DFT (r2SCAN) predicts that cubic Ba1 Mn3 Ni4 O12 (Im-3, No. 204) has a largest spin moment on one atom of 3.730 μB. DFT (PBEsol) gives monoclinic Ge2 Si2 Ti3 V1 (Pm, No. 6) (biaxially strained by +2.4% in the (010) plane, cell otherwise fixed) a calculated band gap of 0.00 eV. DFT (LDA) predicts that monoclinic Al4 Cu3 Ni1 Ti4 (Pm, No. 6) has a calculated band gap of 0.00 eV. DFT (r2SCAN) gives hexagonal Nb1 Ti9 (P-6m2, No. 187) (pressure: 10 GPa) a volume of 16.2 Å³ per atom. HSE06@PBE predicts that trigonal Cd1 Te3 Zn2 (P3m1, No. 156) (pressure: 2 GPa) has a calculated smallest direct gap of 1.599 eV. DFT (PBE) gives tetragonal Co1 Cr1 Fe2 Ni8 (P4/mmm, No. 123) a formation energy of -0.04 eV per atom. DFT (PBE) predicts that hexagonal Li3Sb (P63/mmc, No. 194) (remark: without LO-TO splitting) has a highest zone-center phonon frequency of 419 cm⁻¹. DFT (PBE) predicts that cubic Cu1 Li1 Pd2 (Fm-3m, No. 225) (lattice fixed to that of LiPd2Ge) (remark: doubtful: differences from other cells or methods may come from unequal k-meshes, smearings or other settings) has a lowest optical phonon at the zone centre (negative if imaginary) of 125.5 cm⁻¹. vdW-DF-cx predicts that ScB7P8 (P-6m2) (remark: doubtful: it includes the strain energy of another functional's geometry) has a formation energy of 0.28 eV per atom. SevenNet-l3i5+D3(BJ) (machine-learned potential) predicts that Zr3GeO8 (I-42m) (+1% uniaxial strain along [100]) has a volume of 11.2 Å³ per atom. In experiments on unstrained Zr3GeO8 (I-42m), the volume is 10.91 Å³/atom (diffraction). RPBE gives trigonal C1 S1 Si1 Zn1 (P3m1, No. 156) (lattice fixed to that of CdSiCS) a hole mass (harmonic mean over directions) of 0.387 m_e. DFT (PBEsol) gives B2 RuAl (Pm-3m, No. 221) (under uniaxial strain of -0.8% in the [001] direction) a density of states within about 0.2 eV of the Fermi level of 0.774 states/eV per atom, a mean Fermi velocity of 5.684 10⁵ m/s, an energy relative to the unstrained cell of 0.674 meV/atom and a uniaxial stress, positive in tension of -1.991 GPa. DFT (PBE) gives NiAs-type MnSb (P63/mmc) (spins ferromagnetic) a density of states within about 0.4 eV of the Fermi level of 0.692 states/eV per atom, a spin polarisation near the Fermi level of -16.61 % and a largest spin moment on one atom of 3.125 μB. Experiment gives MnSb (P63/mmc) an ordered moment of 3.3 μB (powder, for Mn, 293 K, form factor extrapolated to H = 0, neutron diffraction). AM05 gives orthorhombic ordered Hf0.5Zr0.5O2 (Pmmn, No. 59) (under uniaxial strain of +1% in the [100] direction) (remark: doubtful) a hole mass (harmonic mean over directions) of 1.129 m_e. PET-OMat-S (machine-learned potential) predicts that cubic Ag1 Se3 (Im-3m, No. 229) has a bulk modulus of 72 GPa. DFT (PBE) predicts that orthorhombic Al1 Bi1 Ni6 (Pmm2, No. 25) (remark: doubtful) has a density of states within about 0.2 eV of the Fermi level of 0.766 states/eV per atom.